Computed values

| Formula | Space group | System | experiment | Functional | Remark | Result |
|---|---|---|---|---|---|---|
| Al2Ga2N2PAs | Amm2 | 1 + 1 superlattice | - | PET-OMat-S (machine-learned potential) | - | atomic volume 16 A^3/atom |
| CaGe2N2Sr | P4mm, No. 99 | 1 + 1 superlattice | - | MACE-MPA-0 (machine-learned potential) | - | K_0 64 GPa |
| AlB2-type B2Ta | - | - | shear modulus = 228 GPa (powder), Young's modulus = 551 GPa (powder) | BEEF-vdW | - | density of states within about 0.4 eV of the Fermi energy 0.345 states/eV per atom; VRH shear modulus G 202.3 GPa; Young's modulus (Voigt–Reuss–Hill average) 497.4 GPa; stiffness matrix element C11 603.6 GPa; stiffness matrix element C12 147.3 GPa; stiffness matrix element C13 202.6 GPa |
| B1 PbS | - | - | longitudinal speed of sound = 3.75 km/s (298 K), transverse speed of sound = 1910 m/s, or 1.91 km/s (NaCl type), Debye temperature = 228 K | PBEsol | - | polycrystalline P-wave velocity 3.678 km s⁻¹; transverse wave speed c_T in a polycrystalline solid 2.072 km s⁻¹; Debye temperature from elastic constants 232.7 K |
| MgZrCo4 | F-43m | - | - | LDA | - | density of states within about 0.4 eV of the Fermi energy 1.455 states/eV per atom; spin polarization P close to the Fermi level -12.43 %; largest atomic spin magnetic moment 0.202 Bohr magnetons |
| Hf2IrNi2Sc2Zn | R-3m, No. 166 | 2 + 2 superlattice | - | TM | - | density of states within about 0.4 eV of the Fermi energy 0.730 states/eV per atom |
| NiO2 | - | sheet, two layers, parallel, O over a deeper O | - | rVV10 | - | VBM depth below vacuum 8.1 eV |
| Mg2ScN | R-3m | - | - | r2SCAN | - | unit-cell parameter a 3.206 Å; lattice parameter c 23.69 Å; mass density 2.541 g/cm^3; average nearest-neighbor distance 2.394 Å; mean interatomic distance between magnesium and its 3 nearest neighbouring atoms 2.123 Å |
| AsB2P | P-4m2, No. 115 | 4 + 4 superlattice | - | MACE-MPA-0 (machine-learned potential) | - | atomic volume 13 A^3/atom |
| LiPdCu6 intermetallic | P4/nmm, No. 129 | 2 + 2 superlattice | - | PBEsol | - | density of states within about 0.4 eV of the Fermi energy 0.324 states/eV per atom; VRH shear modulus G 51.95 GPa; Young's modulus (Voigt–Reuss–Hill average) 138.4 GPa; Poisson's ratio (Hill) 0.332; polycrystalline P-wave velocity 4.883 km s⁻¹; transverse wave speed c_T in a polycrystalline solid 2.446 km s⁻¹ |
| Mo2NiPt intermetallic | Pmm2, No. 25 | 3 + 3 superlattice | - | SevenNet-0 (machine-learned potential) | - | atomic volume 14 A^3/atom |
| LaYRh2In4 intermetallic | C2/m, No. 12 | 2 + 2 superlattice | - | PET-OMat-S (machine-learned potential) | - | formation energy per atom -0.6 eV per atom |
| ZrPdPtSi2 (zirconium palladium platinum silicide) | I-4m2, No. 119 | - | - | PBEsol | - | atomic volume 16 A^3/atom |
| Ni6CuAu intermetallic | P2/c, No. 13 | 2 + 2 superlattice | - | EAM (force field) | - | VRH shear modulus G 63.92 GPa; Young's modulus (Voigt–Reuss–Hill average) 168.9 GPa; Poisson's ratio (Hill) 0.321; polycrystalline P-wave velocity 4.723 km s⁻¹; transverse wave speed c_T in a polycrystalline solid 2.425 km s⁻¹; Debye temperature from elastic constants 356.2 K |
| TaP | I41md | - | - | LDA | doubtful: it includes the strain energy of another functional's geometry | formation energy per atom -1.0 eV per atom |
| Co2PtPdCuSi | Pmm2 | 1 + 1 superlattice | - | LDA | - | density of states within about 0.4 eV of the Fermi energy 1.023 states/eV per atom; spin polarization P close to the Fermi level -59.78 %; largest atomic spin magnetic moment 1.181 Bohr magnetons |
| ZrPdPtGe2 | I-4m2 | - | - | PET-OMAD-S (machine-learned potential) | - | stiffness matrix element C44 22.42 GPa; highest Gamma-point phonon wavenumber of the calculated cell 329.5 cm⁻¹; Poisson's ratio (Hill) 0.434; polycrystalline P-wave velocity 4.148 km s⁻¹; transverse wave speed c_T in a polycrystalline solid 1.418 km s⁻¹; Debye temperature from elastic constants 188.0 K |
| HfZrCN | P-3m1 | 4 + 4 superlattice | - | PET-OMat-S (machine-learned potential) | - | K_0 222 GPa |
| NbSSe | P3m1, No. 156 | 2 + 2 superlattice | - | r²SCAN+D3(BJ) | - | atomic volume 21 A^3/atom |
| MgTaAu2 intermetallic | P4/mmm, No. 123 | - | - | MACE-MPA-0 (machine-learned potential) | - | VRH shear modulus G 45.78 GPa; Young's modulus (Voigt–Reuss–Hill average) 122.2 GPa; stiffness matrix element C11 172.5 GPa; stiffness matrix element C12 94.90 GPa; stiffness matrix element C13 109.6 GPa; stiffness matrix element C33 140.1 GPa |
| Pd2AgGa intermetallic | P4/mmm, No. 123 | - | - | r2SCAN | - | unit-cell parameter a 2.933 Å; lattice parameter c 7.068 Å; mass density 10.66 g/cm^3; average nearest-neighbor distance 2.658 Å; mean interatomic distance between gallium and its 12 nearest neighbouring atoms 2.702 Å |
| Mo2Cu3Ni3 intermetallic | P-6m2, No. 187 | - | - | EAM (force field) | - | atomic volume 12 A^3/atom |
| Cs3Ag2I | P4/mmm | - | - | WC | - | calculated VBM–CBM gap 0.3 eV |
| SrAuBi intermetallic | P63mc, No. 186 | - | a = 4.782, c = 8.64 Å (single crystal, 110 K, synchrotron single-crystal X-ray diffraction) | r2SCAN | - | mass density 9.118 g/cm^3; average nearest-neighbor distance 3.029 Å; unit-cell parameter a 4.850 Å; lattice parameter c 8.825 Å; mean interatomic distance between strontium and its 14 nearest neighbouring atoms 3.687 Å |
| Ag2Ge3Pd2Sr2Zn | P-4m2, No. 115 | 1 + 1 superlattice | - | vdW-DF3-opt1 | doubtful: it includes the strain energy of another functional's geometry | formation energy per atom -0.5 eV per atom |
| BaCaOSnSr | Pmm2, No. 25 | 2 + 2 superlattice | - | r2SCAN | - | mass density 4.780 g/cm^3; average nearest-neighbor distance 2.748 Å; unit-cell parameter a 5.123 Å; b-axis lattice constant 5.299 Å; lattice parameter c 10.23 Å; mean interatomic distance between strontium and its 2 nearest neighbouring atoms 2.631 Å |
| Co2Mo2TaTi2W | Pmm2, No. 25 | 2 + 2 superlattice | - | r2SCAN | doubtful | formation energy per atom 0.0 eV per atom |
| MoWB (molybdenum tungsten boride) | P4/nbm, No. 125 | 2 + 2 superlattice | - | PET-OMAD-S (machine-learned potential) | - | VRH shear modulus G 149.2 GPa; Young's modulus (Voigt–Reuss–Hill average) 382.9 GPa; Poisson's ratio (Hill) 0.283; polycrystalline P-wave velocity 6.082 km s⁻¹; transverse wave speed c_T in a polycrystalline solid 3.343 km s⁻¹; Debye temperature from elastic constants 483.9 K |
| S2Si | - | two-dimensional crystal, two layers, turned 180°, S over a deeper S | - | LDA | - | calculated minimum direct energy gap 1.854 eV |
| WC-type CRu | - | - | - | HSE06 | - | density of states within about 0.4 eV of the Fermi energy 0.396 states/eV per atom |
| Li4AgAuSb2 (lithium silver gold antimonide) | P-4m2, No. 115 | 1 + 1 superlattice | - | PET-MAD-S 1.6 (machine-learned potential) | - | VRH shear modulus G 21.94 GPa; Young's modulus (Voigt–Reuss–Hill average) 57.65 GPa; Poisson's ratio (Hill) 0.314; polycrystalline P-wave velocity 3.474 km s⁻¹; transverse wave speed c_T in a polycrystalline solid 1.810 km s⁻¹; Debye temperature from elastic constants 230.7 K |
| MnCoZn2 intermetallic | P4/mmm, No. 123 | - | - | LDA | doubtful: it includes the strain energy of another functional's geometry | formation energy per atom 0.1 eV per atom |